1. niobium oxide arsenate in Pnma: DFT (r2SCAN) (remark: doubtful: it includes the strain energy of another functional's geometry) E$_f$ -2.14 eV atom⁻¹
2. Ge$_2$O$_6$Sn in C2: DFT-PBE E$_f$ -1.50 eV atom⁻¹
3. BiS$_3$Sb in Cm, two-dimensional structure, 2 monolayers: PBE+D3(BJ) cleavage energy 0.35 J/m2
4. GeO$_8$SiSn$_2$ in Immm: DFT-PBE density 6.030 g/cc, average nearest-neighbor distance 1.898 Å, unit-cell parameter a 6.504 Å, lattice parameter b 6.531 Å, lattice parameter c 12.09 Å, mean Ge–neighbor distance (6 nearest neighbors) 1.960 Å
5. α-tin, neutral O interstitial (O$_{\mathrm{i}}$), 32 atoms/cell: DFT (r2SCAN) DOS within ~0.4 eV of E$_F$ 0.052 states/eV per atom
6. indium phosphide, film with its surfaces parallel to the (110) planes, thickness ≈ 10 Å, As substituted for the outermost P: HSE06@PBE calculated VBM–CBM gap 1.53 eV
7. MoSiC2 in P3m1: vdW-DF (remark: doubtful: it includes the strain energy of another functional's geometry) E$_f$ 0.20 eV atom⁻¹
8. HfZrNb3CN4 in Imm2: DFT-PBE E$_f$ -1.19 eV atom⁻¹
9. Ba$_2$H$_3$NO$_6$ in P$\bar{6}$2m: PBE0@PBE calculated max. energy gap near E$_F$ 5.303 eV, calculated gap between the highest occupied and lowest unoccupied levels 5.303 eV
10. LaCuOS in P-6m2: PET-MAD-S 1.6 (machine-learned potential) V/N 19.9 Å3/atom; vs experiment: LaCuOS (P4/nmm): volume = 17.00 Å³/atom (diffraction)
11. iridium: AM05 DOS within ~0.2 eV of E$_F$ 0.963 states/eV per atom, mean Fermi speed 7.567 10⁵ m/s
12. Sr-122 in I4/mmm, (101) surface, 11.3 Å thick film: DFT (r2SCAN) (remark: doubtful) workfunction 4.37 eV